First-principles data

We ran r2SCAN+rVV10 on the (0001) BiCuP₂Te₆ surface (space group R3̄) and found that its specific surface energy is 0.15 J m⁻². When the (110) surface of β-MgPd3 (space group Pm-3m) is calculated with r2SCAN meta-GGA, the specific surface energy is 1.57 J m⁻². When Sr₂Cu₆P₅ (space group I4/mmm) is calculated with DFT (PBEsol), the compression modulus is 105 GPa. When the (211) surface of SrMg8Hg7Zn16S32 (space group P-42m) is calculated with r2SCAN meta-GGA (remark: perhaps lowered by a distortion), the specific surface energy is 0.62 J m⁻². We ran r2SCAN meta-GGA on B1 YAs and found that its net magnetic moment μ is 0.00 μB per atom. We ran DD-RSH-CAM with spin-orbit coupling on LiSb₃O₈ (space group P2₁/c) and found that its theoretical lowest direct band-to-band transition energy minus band gap in DD-RSH-CAM is 0.00 eV. When alpha-Dy₂S₃ is calculated with r2SCAN meta-GGA, the cell volume per atom is 21.4 Å³ per atom. When it is measured, the volume is 21.38 Å³/atom (diffraction). When PrAgAl2 (space group R-3m) is calculated with r2SCAN meta-GGA, the cell volume per atom is 20.8 Å³ per atom. We ran r2SCAN meta-GGA on Tm7Ta8MoC16 (space group P-1) and found that its modulus of rigidity (G) is 184 GPa and its Young modulus is 441 GPa. When Cu₃Sn (space group Pmmn) is calculated with optB88-vdW, the ρ_calc is 8.71 g/cm^3 and the electronic DOS g(EF) is 0.27 per eV per atom. As measured, Cu3Sn (Pmmn) has a density of 8.9 g/cm³ (orthorhombic Cu3Ti type). We ran the study of a defect (r2SCAN, along one configuration coordinate) on the point defect P_{S} in SnS₂ (space group Fd3̄m) and found that its full width at half-maximum (FWHM) of the defect-related PL band at 300 K is 0.35 eV and its total Huang-Rhys (HR) factor of the defect centre is 17.8. We ran r2SCAN meta-GGA on Nb₁₅IrC₈ (space group Cm) and found that its modulus of rigidity (G) is 117 GPa and its Young modulus is 300 GPa. When Lu2TiO5 (space group Cmcm) is calculated with HSE06 hybrid DFT, the net magnetic moment μ is 0.00 μB per atom. When β-TeO₃ is calculated with r2SCAN meta-GGA, the formation energy per atom is -0.96 eV per atom. Measurements on it find a formation enthalpy of -352 kJ/mol. When In₃SbS₆ (space group P2₁/m) is calculated with an optimally tuned hybrid with spin-orbit coupling, the theoretical band-gap energy is 2.40 eV. We ran DFT (PBEsol) on cubic TiAl₃ and found that its theoretical band-gap energy is 0.00 eV. In the lab, TiAl3 (phase not stated) shows a band gap of 0 eV (metallic, no gap). We ran r2SCAN meta-GGA on YFe2Si2 (space group I4/mmm) and found that its theoretical band-gap energy is 0.00 eV. We ran r2SCAN meta-GGA on Co₄₇Ga₁₆Bi (space group Fmm2) and found that its formation energy per atom is -0.04 eV per atom. When dilute-limit Te incorporation in TaVB₃ (space group Cmcm) is calculated with r2SCAN meta-GGA, the heat of solution of tellurium on the vanadium sublattice is 6.34 eV, the heat of solution of tellurium on the vanadium sublattice at the solubility limit is 6.42 eV and the misfit volume of substitutional tellurium on the vanadium sublattice is 11.0 Å^3. When Hf₄BN₂ (space group Cmcm) is calculated with r2SCAN+rVV10, the theoretical band-gap energy is 0.00 eV. We ran HSEsol on BiIn24Al7N32 (space group P1) and found that its formation energy per atom is -0.28 eV per atom. When Ag₂ZnSiTe₄ (space group I4̄) (gap: HSE06, wavelength: 589, thickness: 500) is calculated with r2SCAN with independent particles and HSE06's gap, the spread of the absorption onset energy E_onset between polarisations is 0.17 eV, the abs. coeff. (589 nm) is 5.05 per μm, the theoretical maximum solar cell efficiency for a film 500 nm thick is 26.8 % and the IPA optical dielectric constant is 8.66. We ran r2SCAN meta-GGA on BiSc₇In₈Se₁₆ (space group C2/m) and found that its net magnetic moment μ is 0.00 μB per atom. When Cu₂BeSnTe₄ (space group I4̄) is calculated with r2SCAN meta-GGA, the formation energy per atom is -0.24 eV per atom. When ScTaO₄ (space group C2/m) is calculated with r2SCAN meta-GGA, the ρ_calc is 5.84 g/cm^3, the ΔE vs. competing phases is 53 meV atom⁻¹ and the cohesion energy is 7.32 eV per atom. When Sr₈Hg₇ZnS₁₆ (space group P1̄) is calculated with HSEsol, the cell volume per atom is 29.7 Å³ per atom. We ran r2SCAN meta-GGA on dilute-limit As incorporation in Zr₂Co₃Ga (space group P6₃/mmc) and found that its ΔH_sol(As) is -1.45 eV, its ΔH_sol(As) at saturation is 0.76 eV and its volume change per As solute atom is -0.3 Å^3. We ran r2SCAN meta-GGA on CrCo4 (space group I4/m) and found that its compression modulus is 160 GPa. When Ti₃Sn₇O₂₀ (space group Cmmm) is calculated with r2SCAN meta-GGA, the ΔE vs. competing phases is 22 meV atom⁻¹ and the cohesion energy is 5.41 eV per atom. When CoAlO3 (space group P21/m) is calculated with r2SCAN+U+rVV10, the cell volume per atom is 9.9 Å³ per atom. We ran the study of doping limits (r2SCAN, against HSE06's band edges) on chalcopyrite BeGeAs₂ and found that its n-type doping limit below the CBM is 0.14 eV, its p-type Fermi level limit above Ev is -0.46 eV and its doping limit (lesser of n-type and p-type) is -0.46 eV. We ran HSE06 hybrid DFT on NdBi2O4Cl (space group P4/mmm) (remark: 4f levels left out) and found that its theoretical band-gap energy is 2.25 eV.